First-principles data

r2SCAN+rVV10+SOC predicts that C₈H₈Cl₄ (P2₁/c) has a directionally averaged hole effective mass (harmonic mean) of 1.736 mₑ.
DFT (PBEsol) gives Ga₃PAsSb (P3m1) (-2% axial strain in the [0001] direction) a volume per atom of 23.4 A^3/atom.
DFT-LDA predicts that SrNiBr₆ (R3̄) (remark: doubtful: it includes the strain energy of another functional's geometry) has a formation energy of -1.15 eV atom⁻¹.
DFT (PBEsol) predicts that MgB₄ (Pnma) ((100)-plane biaxial strain: -1.2%) has an effective mass of electrons of 0.45 mₑ.
HSE06+D3(BJ) gives C₄H₆S (C2/c) a formation energy of 0.01 eV atom⁻¹.
Experiment gives ZnWO4 (P2/c) a formation enthalpy of -293 kcal/mol (298 K). r2SCAN meta-GGA predicts that ZnWO₄ (C2) has a formation energy of -2.00 eV atom⁻¹.
Stillinger-Weber (force field) gives ordered Cd₀.₇₅Zn₀.₂₅Se₀.₇₅Te₀.₂₅ (Pm) a K0 of 55 GPa.
DFT (PBEsol) predicts that LuTiZr₆ (P6̄m2) has a formation energy of 0.03 eV atom⁻¹.
As measured, Sb2O3 (orthorhombic, Pccn) has an optical gap of 3.3 eV. HSE06+D3(BJ) predicts that Sb₂O₃ (P2₁/m) has a theoretical lowest direct bandgap of 3.961 eV.
DFT (PBEsol) predicts that In₅AlP₅As (P3m1) has a volume per atom of 25.0 A^3/atom.
Experiment gives unstrained CdSiO3 (P21/c) a volume of 12.62 Å³/atom (293 K, diffraction). PET-OMat-S+D3(BJ) (machine-learned potential) predicts that monoclinic CdSiO₃ (+2% axial strain in the [010] direction) has a volume per atom of 13.1 A^3/atom.
AM05 predicts that Ti₆ZnBi₂ (P6̄2m) has a density of states N(E) averaged over approximately EF ± 0.2 eV of 0.748 states/eV per atom.
DFT (PBEsol) predicts that Ge₅Si₈C (R3m) has a density of states N(E) averaged over approximately EF ± 0.4 eV of 0.090 states/eV per atom.
PET-OMat-S (machine-learned potential) gives FeSbSe (P2₁/c) (biaxially strained by +2.4% in the (001) plane, cell otherwise fixed) an energy relative to the unstrained structure of 19.91 meV per atom and a mean in-plane stress σ∥ (positive = tensile) of 6.732 GPa.
In the lab, Te0.4Se0.6 (alloy, P3121) shows a band gap of 1.25 eV (film, transmittance and reflectance). M06-2X gives Se₃Te₂ (Cc) a theoretical lowest direct bandgap of 3.961 eV.
DFT (PBEsol) gives ordered Sn₀.₈Ge₀.₂Te (I4/mmm) (remark: without LO-TO splitting) a highest phonon wavenumber at q = 0 (without LO–TO splitting) of 127 cm^-1.